According to PET-OMAD-S (machine-learned potential), trigonal ordered Cd0.5Zn0.5S0.5Se0.5 (P3m1, no. 156) (uniaxially strained by +1.2% along [0001]) has an average volume per atom of 24 Å^3/atom. At the PBEsol level, MnNb2O6 (P42/mnm) (-0.8% uniaxial strain along [110]) shows an average volume per atom of 11 Å^3/atom. Measurements on unstrained MnNb2O6 (Pbcn) find a volume of 11.73 Å³/atom (diffraction). At the SevenNet-0 (machine-learned potential) level, cubic CeOS (F-43m, no. 216) shows an average volume per atom of 18 Å^3/atom. According to r2SCAN, SnGe (P63mc) has an average volume per atom of 29 Å^3/atom. At the PBE level, CoNi3B2 (Fmm2) (+1.5% uniaxial strain along [001]) shows an average volume per atom of 9 Å^3/atom. According to MACE-MPA-0 (machine-learned potential), trigonal AuNiSn2 (P-31m, no. 162) has an average volume per atom of 21 Å^3/atom. At the r2SCAN level, tetragonal TiRuIrAl (P4mm, no. 99) (at 9 gigapascals) shows an average volume per atom of 14 Å^3/atom. At the PET-OMat-S+D3(BJ) (machine-learned potential) level, trigonal ordered Ga0.125Al0.875N (P3m1, no. 156) (at 4.5 gigapascals) shows an average volume per atom of 10 Å^3/atom.